When Na4BrCl3 in Pm-3m (+3% biaxial strain in the (001) plane) is calculated with r2SCAN+D3(BJ), the volume is 23.6 Å³ per atom.
When monoclinic Bi2Sb2STe5 in Pm (+3% strain applied along the [100] axis) is calculated with PBE+D3(BJ), the volume is 31.5 Å³ per atom.
We ran DFT (PBEsol) on orthorhombic CdZnB4H16 in Cmm2 and found that its volume is 8.4 Å³ per atom.
When WS3 in P4/ncc is calculated with PBE+D3(BJ), the volume is 23.4 Å³ per atom.
We ran SevenNet-l3i5 (machine-learned potential) on Ge5SSe2Te2 in P1 (Cm order with 40% unlike pairs) and found that its volume is 25.6 Å³ per atom.
We ran PET-OMAD-S (machine-learned potential) on trigonal ordered W0.5Mo0.5N in P-3m1 and found that its volume is 9.9 Å³ per atom.
We ran PET-MAD-S 1.6 (machine-learned potential) on hexagonal ZrC in P63mc and found that its volume is 16.4 Å³ per atom. In the lab, ZrC (Fm-3m) shows a volume of 12.98 Å³/atom (298 K, diffraction).
We ran MACE-MPA-0+D3(BJ) (machine-learned potential) on anatase HfO2 (biaxially strained by -1% in the (001) plane) and found that its volume is 13.9 Å³ per atom. Experiment gives unstrained HfO2 (P21/c) a volume of 11.53 Å³/atom (diffraction).
We ran DFT (PBEsol) on rutile SnO2 and found that its volume is 12.1 Å³ per atom. In experiments on it, the volume is 11.91 Å³/atom (diffraction).
When tetragonal Zr2TiHfO8 in P-42m (+3% strain applied along the [001] axis) is calculated with PET-MAD-S 1.6 (machine-learned potential), the volume is 11.0 Å³ per atom.
When Ba2Ir2N3F3 in Fmm2 is calculated with SevenNet-l3i5 (machine-learned potential) (remark: doubtful: it relaxed to a cell whose proportions differ from the given one's by over 8%), the volume is 21.9 Å³ per atom.
When trigonal NiPtCoFe3 in P3m1 (biaxially strained by -1.5% in the (0001) plane) is calculated with DFT (LDA), the volume is 11.0 Å³ per atom.
When monoclinic Ga3MnSr2As4 in P2/m is calculated with DFT (PBE), the volume is 25.2 Å³ per atom.
We ran DFT (PBE) on Ru4GeSi3 in R3 (-0.75% uniaxial strain along [0001]) and found that its volume is 13.6 Å³ per atom.
We ran EAM (force field) on Co2AgAl2 in R-3m (remark: doubtful: it relaxed to a cell whose proportions differ from the given one's by over 8%) and found that its volume is 14.5 Å³ per atom.
We ran SCAN on rock salt VC and found that its volume is 8.9 Å³ per atom. In the lab, VC (Fm-3m) shows a volume of 9.14 Å³/atom (diffraction).
When trigonal ordered Sn0.375Si0.125Ge0.5 in P3m1 (biaxially strained by -1.2% in the (11-20) plane) is calculated with GFN1-xTB (tight binding), the volume is 26.7 Å³ per atom.
When 51R-SiC (biaxially strained by +4.5% in the (0001) plane) is calculated with DFT (PBE), the volume is 11.4 Å³ per atom. Experimentally, unstrained SiC (51-layer polytype, R3m) has a volume of 10.34 Å³/atom (diffraction).
We ran PET-MAD-S 1.6 (machine-learned potential) on rhombohedral Nb2TaN3 in R32 and found that its volume is 10.9 Å³ per atom.
When Al5NP4 in Imm2 is calculated with GFN1-xTB (tight binding), the volume is 19.5 Å³ per atom.
We ran DFT (PBEsol) on Fe3PtNi4 in R-3m and found that its volume is 11.4 Å³ per atom.
When orthorhombic IrMnLiO4 in Imma is calculated with PBE+U, the volume is 11.4 Å³ per atom.
When tetragonal ordered CdS0.5Se0.5 in P4/mmm is calculated with PET-OMAD-S (machine-learned potential), the volume is 21.1 Å³ per atom.
We ran DFT (LDA) on hexagonal SnCu in P6/mmm (biaxially strained by +2.4% in the (0001) plane) and found that its volume is 18.5 Å³ per atom. Experimentally, unstrained SnCu (P63/mmc) has a volume of 19.33 Å³/atom (diffraction).